Simulation summary

We ran DFT-r2SCAN on rock-salt ScS [Fm-3m] (+1.5% biaxial strain in the (111) plane) and found that its volume is 17.9 Å³ per atom. When unstrained ScS (Fm-3m) is measured, the volume is 17.23 Å³/atom (diffraction).

We ran HSE06@PBE on B2AsSb [R3m] and found that its calculated smallest direct gap is 1.985 eV.